Simulation summary

vacancy-ordered double perovskite Cs2PtCl6
functional: HSEsol
total magnetic moment per atom: 0.00 μB/atom

o-LuMnO3
functional: r2SCAN+U
calculated Eg (direct): 0.55 eV
experiment: LuMnO3 (P63cm): smallest direct gap = 1.5 eV (film, direct Tauc plot)